## Na3WO4Cl in P4/nmm
GGA-PBEsol results
lattice constant a: 7.505 Å
lattice constant c: 5.326 Å
experiment: a = 7.518, c = 5.36 Å (293 K, diffraction)

## C15 HfCo2 in Fd-3m
AM05 results
volume: 12.9 Å³ per atom
experiment: volume 13.68 Å³/atom (diffraction)

## Rb(H2SeO3)(HSeO3) in P2_12_12_1
vdW-DF-cx results
volume: 13.7 Å³ per atom
experiment: volume 13.74 Å³/atom (diffraction)

## CaFe2O4-type strontium indate
LAK results
volume: 13.7 Å³ per atom
experiment: volume 13.10 Å³/atom (diffraction)